First-principles data

Crystal, Space group, Case, Functional, Remark, Result, observed
PuS, Pm-3m, -, vdW-DF2, -, elastic constant C12 40.68 GPa; elastic constant C44 22.62 GPa; largest spin moment on one atom 5.676 μB; Poisson's ratio (Hill average) 0.315; longitudinal speed of sound in a polycrystal 3.297 km/s; transverse speed of sound in a polycrystal 1.715 km/s, -
Fe-Co-Ni compound FeCo2Ni, No. 123, using the WCo2Ni cell parameters, PBEsol, -, elastic constant C12 107.8 GPa; elastic constant C13 147.6 GPa; elastic constant C33 209.1 GPa; elastic constant C44 140.1 GPa; largest spin moment on one atom 2.672 μB; Poisson's ratio (Hill average) 0.292, -
Nb-Co-Ni-Al compound NbCoNiAl, No. 216, -, PBEsol, -, elastic constant C12 188.6 GPa; elastic constant C44 82.13 GPa; largest spin moment on one atom 0.459 μB; magnetocrystalline anisotropy (positive for an easy axis) 0.000 meV/atom; magnetocrystalline anisotropy per volume (positive for an easy axis) 0.000 MJ/m³; orbital moment of the most magnetic element 0.023 μB, -
Ti-Ni-Co compound TiNiCo2, No. 123, using the TiRhCo2 cell parameters, r²SCAN, doubtful, elastic constant C12 113.7 GPa; elastic constant C13 114.0 GPa; elastic constant C33 181.9 GPa; elastic constant C44 129.6 GPa; largest spin moment on one atom 1.371 μB; Poisson's ratio (Hill average) 0.261, -
Cr-Ru compound CrRu, No. 221, -, BEEF-vdW, -, elastic constant C12 205.3 GPa; elastic constant C44 127.3 GPa; largest spin moment on one atom 1.977 μB; Poisson's ratio (Hill average) 0.384, -
Mn-Rh-Ga compound MnRh2Ga, No. 225, -, PBEsol, -, elastic constant C12 171.6 GPa; elastic constant C44 128.1 GPa; largest spin moment on one atom 3.370 μB; Poisson's ratio (Hill average) 0.302; longitudinal speed of sound in a polycrystal 5.814 km/s; transverse speed of sound in a polycrystal 3.098 km/s, -
neptunium monoselenide (NpSe), No. 225, -, PBEsol, -, elastic constant C12 3.17 GPa; elastic constant C44 15.92 GPa; largest spin moment on one atom 3.830 μB; Poisson's ratio (Hill average) 0.293, ordered moment = 1.3 μB (for Np)
VMnFeMg, F-43m, -, PBEsol, doubtful, elastic constant C12 106.4 GPa; elastic constant C44 72.56 GPa; largest spin moment on one atom 1.899 μB; Poisson's ratio (Hill average) 0.302; longitudinal speed of sound in a polycrystal 6.139 km/s; transverse speed of sound in a polycrystal 3.272 km/s, -
CoRu2Cu, P4/mmm, -, PBEsol, -, elastic constant C12 202.1 GPa; elastic constant C13 209.0 GPa; elastic constant C33 332.8 GPa; elastic constant C44 171.3 GPa; largest spin moment on one atom 0.720 μB; Poisson's ratio (Hill average) 0.304, -
Ti-Co compound TiCo3, No. 221, using the ZrCo3 cell parameters, r²SCAN, doubtful, elastic constant C12 85.91 GPa; elastic constant C44 100.7 GPa; largest spin moment on one atom 1.414 μB; Poisson's ratio (Hill average) 0.285; longitudinal speed of sound in a polycrystal 4.696 km/s; transverse speed of sound in a polycrystal 2.574 km/s, -
lanthanum cerium tin oxide LaCe2SnO, No. 123, -, PBEsol, -, elastic constant C12 47.16 GPa; elastic constant C13 43.29 GPa; elastic constant C33 146.6 GPa; elastic constant C44 37.83 GPa; Poisson's ratio (Hill average) 0.262; longitudinal speed of sound in a polycrystal 4.229 km/s, -
Na2HI, No. 123, -, LDA, -, elastic constant C12 16.26 GPa; elastic constant C13 6.95 GPa; elastic constant C33 45.94 GPa; elastic constant C44 7.71 GPa; Poisson's ratio (Hill average) 0.257; longitudinal speed of sound in a polycrystal 3.581 km/s, -
cobalt aluminum germanide Co2AlGe, No. 225, -, r²SCAN, -, elastic constant C12 148.1 GPa; elastic constant C44 115.7 GPa; largest spin moment on one atom 0.760 μB; Poisson's ratio (Hill average) 0.289; longitudinal speed of sound in a polycrystal 6.449 km/s; transverse speed of sound in a polycrystal 3.512 km/s, -
CoCu3, Pm-3m, -, PBEsol, -, elastic constant C12 160.7 GPa; elastic constant C44 101.6 GPa; largest spin moment on one atom 1.350 μB; Poisson's ratio (Hill average) 0.348; longitudinal speed of sound in a polycrystal 5.276 km/s; transverse speed of sound in a polycrystal 2.544 km/s, -
Ti-Ta-Fe-Rh compound TiTaFeRh, No. 216, -, PBEsol, -, elastic constant C12 192.8 GPa; elastic constant C44 64.41 GPa; largest spin moment on one atom 1.301 μB; Poisson's ratio (Hill average) 0.392; longitudinal speed of sound in a polycrystal 5.011 km/s; transverse speed of sound in a polycrystal 2.108 km/s, -
Ni-Cd compound Ni3Cd, No. 139, -, r²SCAN, -, elastic constant C12 148.1 GPa; elastic constant C13 142.7 GPa; elastic constant C33 209.9 GPa; elastic constant C44 75.27 GPa; largest spin moment on one atom 0.675 μB; Poisson's ratio (Hill average) 0.354, -